Calculated properties

formula; space group; system; observed; functional; remark; result
orthorhombic BaLaNO; Pmc21, orthorhombic; point defect P_N, 25% P doping; -; HLE16; -; "theoretical widest gap in the density of states around EF 1.440 eV; theoretical HOMO-LUMO gap 1.440 eV"
tetragonal Ir2NiO6; P42/mnm, tetragonal; (001) facet, slab thickness = 13.9 Å; -; DFT (r2SCAN); -; "electronic density of states near the Fermi level (within about 0.2 eV) 0.265 states/eV per atom; spin polarisation of the electronic states near the Fermi level 12.79 %; maximum atom-resolved spin moment 1.556 μB"
tetragonal InMgRh4Zn2; P4/mmm, tetragonal; neutral point defect V_Mg, 32-atom simulation cell; -; r2SCAN+D3(BJ)-ATM; doubtful; electronic density of states near the Fermi level (within about 0.4 eV) 0.591 states/eV per atom
tetragonal GaMgNi2; P4/mmm, tetragonal; -; -; MACE-MPA-0 (machine-learned potential); -; "c44 76.64 GPa; Poisson's ratio νH in the Hill approximation 0.336"
tetragonal CS2Sc4Se; I4/mmm, tetragonal; -; -; hybrid DFT (HSE06); -; Debye temperature from elastic constants 556.9 K
ScRhNiSi3; C2/m; -; -; hybrid DFT (HSE06); -; electronic density of states near the Fermi level (within about 0.4 eV) 0.289 states/eV per atom
rock-salt indium arsenide; Fm-3m, cubic; neutral point defect Fe_i, 32-atom simulation cell; -; HISS; -; "electronic density of states near the Fermi level (within about 0.4 eV) 0.349 states/eV per atom; spin polarisation of the electronic states near the Fermi level 7.92 %; total spin moment ms of the cell 4.014 μB; maximum atom-resolved spin moment 3.281 μB"
hexagonal platinum (Pt); P63/mmc, hexagonal; (10-11) facet, slab thickness = 8.6 Å; Pt (Fm-3m): work function = 5.65 eV (photoelectric effect and contact potential difference); hybrid DFT (HSE06); -; work function 5.5 eV
hexagonal CuPt2; P63/mmc, hexagonal; -; -; SCAN+rVV10; -; electronic density of states near the Fermi level (within about 0.2 eV) 0.847 states/eV per atom
rhombohedral Ba3Mo2O9; R-3c, rhombohedral; -; -; DFT (PBEsol); -; electron effective mass 2.90 mₑ
orthorhombic Co2NbSb2Sc; Pmn21, orthorhombic; -; -; DFT (PBEsol); -; bulk elastic modulus 147 GPa
Ta2MoAlN2; P21/m; Ti substituting for Ta (site 1 of 2), 1 in 8; -; DFT (PBEsol); -; electronic density of states near the Fermi level (within about 0.4 eV) 0.357 states/eV per atom
tetragonal molybdenum dioxide; -; (110) facet, slab thickness = 13.1 Å; -; DFT (PBEsol); -; total magnetic moment per atom 0.4 μB per atom
cubic barium hexafluorosilicate (BaSiF6); Fm-3m, cubic; (001) facet, slab thickness = 12.8 Å; -; r2SCAN+D4+SOC; -; electron affinity (EA) 1.3 eV
monoclinic Al3B5N5P3; Cm, monoclinic; two-dimensional crystal, 1 layer thick; -; optB88-vdW; doubtful: it includes the strain energy of another functional's geometry; formation energy from the elements -0.8 eV atom⁻¹
1T-palladium diselenide; -; neutral point defect Pd_Se, 27-atom cell, Se-rich growth conditions; -; SOGGA; doubtful: it includes the strain energy of another functional's geometry; formation energy 1.9 eV
Ni5Pt3Si4; I-42m; -; -; hybrid DFT (HSE06); -; formation energy from the elements -0.6 eV atom⁻¹
cubic NiRuSc2; Fm-3m, cubic; (110) facet, slab thickness = 4.4 Å; -; DFT (PBEsol); -; work function 3.7 eV
rhombohedral AsLa2Te; R-3m, rhombohedral; neutral point defect Te_As, pure-element reservoirs, 28-atom supercell; -; MACE-MPA-0 (machine-learned potential); -; formation energy 0.2 eV
Cu4Ge; I4/m; -; -; PET-OMAD-S (machine-learned potential); -; V/N 12 A^3/atom
tetragonal Fe4NiPd4; I4/mmm, tetragonal; (110) facet, slab thickness = 11.4 Å; -; hybrid DFT (HSE06); -; maximum atom-resolved spin moment 3.536 μB
YGaSe2; R-3m; neutral Se-on-Ga antisite, 28-atom cell; -; DFT (LDA); -; "total spin moment ms of the cell 2.937 μB; maximum atom-resolved spin moment 1.083 μB"
tetragonal gallium arsenide (GaAs); P42/mnm, tetragonal; point defect Bi_As, 1 of 16 replaced; -; PBEsol+D3(BJ); doubtful: it includes the strain energy of another functional's geometry; substitution energy 1.0 eV
tetragonal AsCu3S4; I-42m, tetragonal; point defect Sn_Cu (site 1 of 2), 1 of 12 replaced; -; DFT (r2SCAN); -; substitution energy 1.1 eV